Calculated properties

HSE06 predicts that LiIn3Br6 (space group Fm-3m) has a calculated least direct gap of 2.87 eV.
HSE06 gives Zn4Te5 (space group C2) a calculated least direct gap of 2.22 eV.
HSE06 gives SnBaF6 (space group R-3) a calculated least direct gap of 7.85 eV.
HSE06 gives WK2O4 (space group C2/m) a calculated least direct gap of 6.40 eV.
HSE06 predicts that Ga2CrS4 (space group C2/m) has a calculated least direct gap of 0.90 eV.
HSE06 predicts that Pd2SCl2 (space group I41/amd) has a calculated least direct gap of 2.51 eV.
r2SCAN gives PdBa2O3 (space group Immm) a calculated least direct gap of 0.81 eV.
r2SCAN gives BiAlB2O6 (space group R-3c) a calculated least direct gap of 4.69 eV.
HSE06 predicts that As4O7 (space group R-3m) has a calculated least direct gap of 5.22 eV.
HSE06 gives ScBr3 (space group P63/mcm) a calculated least direct gap of 3.07 eV. In the lab, ScBr3 (R-3) shows an optical gap of 3.5 eV (p to d band edge, approximate, optical absorption).
HSE06 gives rock-salt LiBr (space group Fm-3m) a calculated least direct gap of 6.21 eV. When it is measured, the band gap is 7.6 eV (rock salt, mostly low-temperature values).
HSE06 predicts that Na3Dy2B3O9 (space group Amm2) (remark: 4f levels left out) has a calculated least direct gap of 5.64 eV.
HSE06 predicts that MgNH (space group P4/nmm) has a calculated least direct gap of 3.16 eV.
HSE06 predicts that Hg6PF9Te4 (space group R-3) has a calculated least direct gap of 3.93 eV.
HSE06 predicts that CdHgGeSe4 (space group I-4) has a calculated least direct gap of 1.49 eV.
HSE06 gives PaBiO4 (space group I41/amd) a calculated least direct gap of 3.70 eV.
HSE06 predicts that ZnMgCaN2 (space group P-3m1) has a calculated least direct gap of 2.41 eV. In the lab, ZnMgCaN2 (alloy, P-3m1) shows a band gap of 2.45 eV (300 K, band-to-band photoluminescence peak).
HSE06 gives greenockite (CdS) a calculated least direct gap of 2.20 eV. Experiment gives CdS (P63mc) a band gap of 2.53 eV (hexagonal).
HSE06 predicts that PbGe2Se2S (space group Cc) has a calculated least direct gap of 1.64 eV.
HSE06+D3 gives SrLiAs (space group Pnma) a calculated least direct gap of 1.58 eV, a density of 4.38 g/cm³ and an energy above competing phases of -87 meV/atom.
HSE06 gives BiLiSe2 (space group R-3m) a calculated least direct gap of 1.57 eV, a density of 6.46 g/cm³ and an energy above competing phases of -7 meV/atom.
HSE06 gives Ca2CSb (space group I4/mmm) a calculated least direct gap of 1.72 eV.
HSE06+D3 predicts that AlInS3 (space group Cc) has a calculated least direct gap of 2.79 eV, a density of 3.44 g/cm³ and an energy above competing phases of 66 meV/atom.
HSE06 predicts that RbPbF3 (space group R3c) has a calculated least direct gap of 5.64 eV.
HSE06 predicts that AlRbTe2 (space group I4/mcm) has a calculated least direct gap of 2.72 eV.
HSE06 predicts that Na3SbTe4 (space group I-43m) has a calculated least direct gap of 0.41 eV.
HSE06 predicts that CuC4N3 (space group Ima2) has a calculated least direct gap of 4.09 eV.
r2SCAN+rVV10 gives ScH2I (space group Cmc21) a calculated least direct gap of 1.85 eV.
r2SCAN predicts that Ga2Sr3N4 (space group C2/c) has a calculated least direct gap of 2.15 eV.
HSE06 predicts that Tl3CO3F (space group R3m) has a calculated least direct gap of 3.29 eV.
HSE06 predicts that CoSiP3 (space group P21) has a calculated least direct gap of 0.84 eV.
HSE06+D3 predicts that InBiSe3 (space group R3m) has a calculated least direct gap of 1.12 eV, a density of 7.28 g/cm³ and an energy above competing phases of -4 meV/atom.